Simulation summary

PET-OMat-S (machine-learned potential) predicts that InKP2S7 (space group C2, monoclinic) has a volume of 26.8 Å³ per atom. In experiments on it, the volume is 24.74 Å³/atom (diffraction).

PET-MAD-S 1.6 (machine-learned potential) predicts that AlBaTe2F (space group P4/mmm, tetragonal) (at the lattice parameters of BaScTe2F) has a shear modulus (Hill average) of 25.84 GPa, a Young's modulus (Hill average) of 61.78 GPa, an elastic constant C11 of 62.42 GPa, an elastic constant C12 of 24.01 GPa, an elastic constant C13 of 16.22 GPa and an elastic constant C33 of 66.86 GPa.

rMS-RPBEl predicts that Ga3Al3Ag8 (space group Pm, monoclinic) (ordering with Pm symmetry, 42% of pairs unlike) has a calculated band gap of 0.00 eV.

DFT (PBEsol) gives Sc2AsTe (space group R-3m, rhombohedral) (under uniaxial strain of +2% in the [11-20] direction) a volume of 22.3 Å³ per atom.

DFT (PBEsol) gives Al2TeS (space group P4/mmm, tetragonal) (at the lattice parameters of Hg2TeS) a density of states within about 0.2 eV of the Fermi level of 0.373 states/eV per atom and a mean Fermi velocity of 8.268 10⁵ m/s.

SCAN gives Pb2Cu2YBa (space group P-3m1, trigonal) a density of states within about 0.2 eV of the Fermi level of 0.423 states/eV per atom.

PET-OMat-S (machine-learned potential) predicts that Sn3Ge4SeTe6 (space group C2/m, monoclinic) has a lowest optical phonon at the zone centre (negative if imaginary) of -86.55 cm⁻¹.

HSE12s predicts that C15H7Cl2N4O2 (space group P21/c) (at 1 GPa) has a calculated band gap of 0.48 eV.

DFT-LDA predicts that SnNa2Br4 (space group Cmmm, orthorhombic) has a volume of 28.0 Å³ per atom.

r2SCAN meta-GGA predicts that AgGaOS (space group P21/c) has a formation energy of -1.03 eV per atom.

r2SCAN+D3(BJ) predicts that ReMo2SSe5 (space group Cm, monoclinic) has a volume of 19.8 Å³ per atom.

rev-vdW-DF2 predicts that VW3S8 (space group P-6m2, hexagonal) has a formation energy of -0.99 eV per atom.

HSE06 hybrid DFT predicts that Ni6CuAgGa4 (space group I4/mmm) (+2% biaxial strain in the (100) plane) has a volume of 12.5 Å³ per atom.

AM05 predicts that CdPb7Te8 (space group R3m) (remark: doubtful: it includes the strain energy of another functional's geometry) has a formation energy of -0.21 eV per atom.

HSE06 hybrid DFT gives MnLiNaS2 (space group Cm, monoclinic) a shear modulus (Hill average) of 21.56 GPa, a Young's modulus (Hill average) of 54.54 GPa, a largest spin moment on one atom of 4.405 μB, a Poisson's ratio (Hill average) of 0.265, a longitudinal speed of sound in a polycrystal of 5.129 km/s and a transverse speed of sound in a polycrystal of 2.900 km/s.

PET-OMat-S (machine-learned potential) gives Nb3Co2Ge4 (space group C2/m, monoclinic) (remark: without LO-TO splitting) a highest zone-center phonon frequency of 322 cm⁻¹.

HSE06 hybrid DFT gives TiMnSb2 (space group P-3m1, trigonal) (parallel spin alignment) a density of states within about 0.4 eV of the Fermi level of 0.303 states/eV per atom, a spin polarisation near the Fermi level of 3.81 % and a largest spin moment on one atom of 3.923 μB.

r2SCAN0 gives alpha-PbO2 (space group Pbcn) (at 8 GPa) a calculated band gap of 1.42 eV. Experimentally, PbO2 (β, P42/mnm) at ambient pressure has an optical gap of 1.7 eV.

HSE06 hybrid DFT gives Hg2Cd3Te5 (space group R3m) (+2% biaxial strain in the (11-20) plane) a calculated band gap of 0.54 eV.

DFT (PBEsol) predicts that TaVSe5 (space group P-1) has a formation energy of -0.51 eV per atom.

DFT-LDA predicts that an atomically thin sheet of Sn4Se3Te (biaxially strained in plane by +2.25%) has an electron affinity of 3.77 eV.

PET-OMAD-S (machine-learned potential) predicts that InCdLi2 (space group F-43m, cubic) has a volume of 18.4 Å³ per atom.

HSE06 hybrid DFT predicts that MoY2Sr3O9 (space group P-3m1, trigonal) (at the lattice parameters of Ba3Y2MoO9) has a calculated band gap of 3.21 eV.

MACE-MPA-0 (machine-learned potential) gives ZrWCoSi2 (space group I-4m2) a bulk modulus of 165 GPa.

r2SCAN meta-GGA gives Sn3Co8Ti4Si (space group R-3m, rhombohedral) (at the lattice parameters of Mn4Co8Sn3Si) a net magnetic moment of 0.50 μB per atom.

DFT-LDA gives Co6Ta7 (space group R-3m, rhombohedral) a calculated band gap of 0.00 eV.

r2SCAN meta-GGA predicts that TaNiGe (space group Pnma) has a density of states within about 0.4 eV of the Fermi level of 0.527 states/eV per atom.

r2SCAN+rVV10 predicts that MnNiO2F2 (space group Cmmm, orthorhombic) (remark: not the ground state) has a density of 4.954 g/cm³, a mean distance to the nearest neighbour of 1.896 Å, a lattice constant a of 6.011 Å, a lattice constant b of 6.869 Å, a lattice constant c of 2.981 Å and a mean distance from the Ni site to its 6 nearest neighbours of 1.968 Å.

r2SCAN+rVV10 gives C2N2O6S2 (space group C2/c, monoclinic) (at p = 1.5 GPa) a mean electron effective mass of 3.33 electron masses.

r2SCAN meta-GGA gives Cr2B (space group I4/mcm) (+1% uniaxial strain along [001]) a volume of 9.2 Å³ per atom. Experiment gives unstrained Cr2B (I4/mcm) a volume of 9.67 Å³/atom (diffraction).

HSE06 hybrid DFT gives VZrHfS6 (space group P3m1, trigonal) a largest spin moment on one atom of 1.184 μB.

r2SCAN meta-GGA predicts that WC2 (space group R-3m, rhombohedral) has a density of 13.46 g/cm³, a mean distance to the nearest neighbour of 1.881 Å, a lattice constant a of 2.727 Å, a lattice constant c of 11.95 Å and a mean distance from the C site to its 3 nearest neighbours of 1.679 Å.